With PET-OMAD-S (machine-learned potential), we obtain for orthorhombic Ti$_{3}$SiB in Cmcm (P = 6 GPa) a volume of 13 Å³/atom.

Calculations on tetragonal ZrTiSn$_{2}$Se$_{2}$ in P4mm with r2SCAN yield a volume of 21 Å³/atom.

With r2SCAN, we obtain for Fe1 Na1 P2 Ru1 in C2, No. 5 a volume of 14 Å³/atom.

Calculations on triclinic La$_{3}$In$_{3}$Se$_{2}$S$_{4}$ in P1 with SOGGA yield a volume of 27 Å³/atom.

With r2SCAN, we obtain for cubic MgIrAgIn in P$\bar{4}$3m a volume of 17 Å³/atom.

Calculations on Ti3MoAl2 in P-3m1 with r2SCAN yield a volume of 16 Å³/atom.

With PBEsol+U, we obtain for cubic Li$_{2}$MoSe$_{4}$ in Fd$\bar{3}$m a volume of 23 Å³/atom.

With HSE06, we obtain for monoclinic Cu$_{8}$InSn$_{2}$ in C2/m a volume of 15 Å³/atom.

With HSE06, we obtain for tetragonal ZrPt$_{5}$Cu$_{2}$ in I4/mmm a volume of 15 Å³/atom.

With MS2, we obtain for MgTiO3 in P4mm a volume of 12 Å³/atom. Experiment gives MgTiO3 (R-3) a volume of 10.26 Å³/atom (diffraction).

With PBEsol, we obtain for rhombohedral Nb$_{6}$Fe$_{7}$ in R$\bar{3}$m (P = 8 GPa) a volume of 13 Å³/atom.

With PBEsol, we obtain for Nb4W2CoCu in R-3m a volume of 16 Å³/atom.